| compound | symmetry | method | average volume per atom [A^3/atom] | measured |
|---|---|---|---|---|
| monoclinic InGa3(BO3)4 | P21/c | r2SCAN+rVV10 | 9.0 | - |
| trigonal RbNaCu2Te2 | P-3m1 | r2SCAN meta-GGA | 27.2 | - |
| hexagonal Ta6MoN7 | P-6 | r2SCAN meta-GGA | 10.7 | - |
| Cs2Li2SeS | Pmma | HSE06 hybrid DFT | 27.8 | - |
| CoGeTeO6 | P-421m | r2SCAN+U | 10.5 | - |
| rhombohedral Zr3WOs3 | R-3 | r2SCAN meta-GGA | 17.3 | - |
| tetragonal Ba3NiO5 | I4/mcm | r2SCAN meta-GGA | 17.0 | - |
| Sc2Ge2O7 | P41212 | r2SCAN meta-GGA | 11.6 | - |
| NaCl-type ScC | - | r2SCAN meta-GGA | 12.8 | - |
| tetragonal Cd4TiO2F8 | P4/nmm | HSE06+D3 | 12.6 | - |
| trigonal Sn2W8Se11S12 | P-3 | r2SCAN+rVV10 | 21.1 | - |
| monoclinic BaSc6Te8 | P2/m | DFT (PBEsol) | 29.4 | - |
| CsSc3Te5 | C2/m | r2SCAN+rVV10 | 33.0 | - |
| tetragonal Ac2O2Te | I4/mmm | r2SCAN+rVV10 | 24.3 | - |
| hexagonal YPt3Be2 | P6/mmm | r2SCAN meta-GGA | 14.9 | - |
| triclinic Na12Nb4O15(O2) | P1 | HSE06 hybrid DFT | 12.2 | - |
| monoclinic Li4ZnTeO6 | C2/m | HSE06 hybrid DFT | 9.1 | - |
| Y18FeMo5O36 | P-3 | r2SCAN+U | 14.1 | - |
| Li5Hf13N16 | P2/m | r2SCAN meta-GGA | 11.0 | - |
| hexagonal Ba2Ir | P63/mmc | r2SCAN+rVV10 | 42.2 | - |
| tetragonal Dy3NpO8 | I4/mmm | r2SCAN meta-GGA | 12.3 | - |
| Cs18Ti4O17 | P21/c | r2SCAN meta-GGA | 25.9 | - |
| alpha-ThSi2-type LaSi2 | - | r2SCAN meta-GGA | 21.9 | - |
| tetragonal W8O25 | P-4 | r2SCAN meta-GGA | 16.4 | - |
| cubic LaNi8P24 | Pm-3 | r2SCAN meta-GGA | 14.7 | - |
| orthorhombic GaO | Pnnm | HSE06 hybrid DFT | 15.6 | - |
| hexagonal Ba2RuSn3 | P-62m | r2SCAN meta-GGA | 31.9 | - |
| monoclinic Rb2Ti2O5 | C2/m | r2SCAN meta-GGA | 19.1 | - |
| MnNi3Al4 | P4/mmm | r2SCAN meta-GGA | 12.2 | - |
| rhombohedral Ga7Al7BiAs13 | R3 | r2SCANh | 23.2 | - |
| alpha-Sb2Te3 | - | r2SCAN+rVV10 | 32.8 | volume = 31.97 Å³/atom (302 K, diffraction) |
| rhombohedral Sc3GaO6 | R-3 | HSE06 hybrid DFT | 11.3 | - |